crystal; space group; system; lab value; theory; result
h-WO3; No. 191; +1% biaxial strain in the (11-20) plane; unstrained WO3 (P6/mmm): volume 14.99 Å³/atom (diffraction); DFT-LDA; V/N 15.0 Å³ per atom
r-BN; -; +1.5% shear strain between [1-100] and [11-20]; unstrained BN (3-layer polytype, R3m): optical gap 5.95 eV (8 K, micro-photoluminescence); DD-RSH-CAM; calculated Eg 6.60 eV
Ru3Cr; No. 221; -; -; GGA-PBEsol; "electronic density of states near the Fermi level (within about 0.2 eV) 1.056 states/eV per atom; average vF 4.466 10⁵ m/s"
YSn3; Cmcm; at 2 GPa; -; HSE; K0 71 GPa